First-principles data

With GFN1-xTB (tight binding), we obtain for GeSi7C8 (space group P3m1) (+2% uniaxial strain along [0001], other dimensions held) a mh* (harmonic average over directions) of 0.956 m_e, a strain energy of 6.061 meV/atom and an axial stress under uniaxial loading (tensile positive) of 8.383 GPa.
Calculations on BiCl2CuS (space group Cmcm) (+1% uniaxial strain along [100]) with PBE+D3(BJ) yield an average volume per atom of 21.3 Å³/atom. In experiments on unstrained BiCl2CuS (Cmcm), the volume is 21.81 Å³/atom (diffraction).
With LAK, we obtain for HfO8SiTi2 (space group Pmmm) (at 5 GPa) an average volume per atom of 10.4 Å³/atom.
Calculations on B3 aluminium arsenide with PBEsol yield an average electron effective mass of 0.31 m_e. When it is measured, the electron mass is 0.34 m_e (300 K, density-of-states, per valley).
With optB86b-vdW, we obtain for tetragonal barium titanium oxide (+0.5% uniaxial strain along [100]) a calculated lowest direct bandgap of 2.210 eV. In the lab, unstrained BaTiO3 (tetragonal, P4mm) shows a smallest direct gap of 3.13 eV (single crystal, 298 K, from k^2 extrapolation, optical absorption edge).
With PBEsol, we obtain for HgPbSe2 (space group P3m1) (remark: without LO-TO splitting) a highest optical phonon frequency at Γ of 169 cm⁻¹.
With GW (G₀W₀@PBE), we obtain for BGaP2 (space group P3m1) a calculated lowest direct bandgap of 1.793 eV.
Calculations on AlN6Sc5 (space group C2/m) with PBE (remark: doubtful: the gap is so narrow that the bands may be inverted) yield an average electron effective mass of 0.25 m_e.
With PBEsol, we obtain for O4SiSn (space group Pnc2) (remark: without LO-TO splitting) a highest optical phonon frequency at Γ of 803 cm⁻¹.
With PBEsol, we obtain for HfNi2Sb2Sr (space group R3m) (-1% uniaxial strain along [1-100]) an average volume per atom of 21.4 Å³/atom.
With LDA, we obtain for a nanosheet of SSeSn2 (remark: doubtful: the k-points may have missed a band edge, or a crossing of bands) an E_vac − E_VBM of 4.48 eV.
With MACE-MPA-0 (machine-learned potential), we obtain for CoMgO2 (space group Cm) (-0.5% biaxial strain in the (100) plane) a strain energy of 0.360 meV/atom and a half-trace of the in-plane stress tensor (compression negative) of -0.934 GPa.
With LDA, we obtain for CuLiPd (space group Imma) (on the lattice of LiAuCu) an average DOS within approximately ±0.2 eV of the Fermi level of 0.329 states/eV per atom.
With LDA, we obtain for CdO2Sr (space group R-3m) a density of 6.769 g/cm3, a mean NN distance of 2.403 Å, an a of 3.485 Å, a c-axis length of 16.24 Å and an average of the 6 shortest interatomic distances from the Cd site of 2.380 Å.
With WC, we obtain for monoclinic sodium nickelate a magnetization M of 0.25 μ_B/atom.
With PBEsol, we obtain for CsRbSnI6 (space group F-43m) (+1.5% biaxial strain in the (111) plane) an a of 11.59 Å, a density of 4.692 g/cm3, a mean NN distance of 3.134 Å, a shortest center-to-vertex distance in the Sn coordination polyhedron of 2.872 Å, a d_max from Sn to its first coordination shell of 2.872 Å and a strain component in the direction normal to (111) of -0.874 %.
Calculations on Al2Ru (space group I4/mmm) with PBEsol (remark: without LO-TO splitting) yield a highest optical phonon frequency at Γ of 448 cm⁻¹.
Calculations on Ba2F6OV (space group Cc) with PBE+U yield a maximum local spin moment of 1.040 μB.
Calculations on HfN4NbTa2 (space group P2/m) with r²SCAN+rVV10 yield an average volume per atom of 10.8 Å³/atom.
Calculations on HfN4O4W2Zr (space group Cm) with PET-OMat-S (machine-learned potential) yield an average volume per atom of 14.2 Å³/atom.
With PBE0@PBE, we obtain for AgAuO (space group Cmme) a calculated energy gap of 2.28 eV.
Calculations on Ga2NbSb2Sc (space group Amm2) (+1.6% biaxial strain in the (001) plane) with PET-MAD-S 1.6 (machine-learned potential) yield an average volume per atom of 20.3 Å³/atom.
With PBE, we obtain for cobalt metal (Co) (space group Fm-3m) (spins alternating (111) planes) (remark: doubtful: it includes the strain energy of another functional's geometry) an E − E(FM start) of 185.2 meV per Co atom.
With EAM (force field), we obtain for Al4Ni2W3 (space group C222) (at 2.5 GPa) an average volume per atom of 15.7 Å³/atom.
With PBE+D3(BJ), we obtain for TiMoS4 (space group P-6m2) an average volume per atom of 17.8 Å³/atom.
Calculations on O6SnSr2Zr (space group Amm2) (at 2 GPa) with PBE yield an average electron effective mass of 0.32 m_e.
With HSE06, we obtain for Sc2O3 (space group R-3c) a calculated energy gap of 6.06 eV. In experiments on Sc2O3 (Ia-3), the band gap is 6.0 eV (approximate).
With PBE, we obtain for Co4NiRh (space group Cm) (+3% biaxial strain in the (001) plane, other dimensions held) a magnetization M of 1.39 μ_B/atom.
With HSE06@PBE, we obtain for a nanosheet of indium(II) selenide (InSe) a calculated energy gap of 2.27 eV.
With PBEsol, we obtain for O4TiV (space group I-4m2) (+2% biaxial strain in the (110) plane) an average DOS within approximately ±0.2 eV of the Fermi level of 0.534 states/eV per atom, a spin polarization P close to the Fermi level of 91.57 %, a maximum local spin moment of 0.756 μB, a strain energy of 5.454 meV/atom and a half-trace of the in-plane stress tensor (compression negative) of 3.993 GPa.
With PBE, we obtain for Au2Cu (space group P-3m1) (-0.75% biaxial strain in the (0001) plane) (remark: doubtful) a half-trace of the in-plane stress tensor (compression negative) of -1.351 GPa.
With PBEsol, we obtain for rhombohedral lanthanum aluminum oxide (+3% biaxial strain in the (11-20) plane, other dimensions held) (remark: without LO-TO splitting) a highest optical phonon frequency at Γ of 686 cm⁻¹.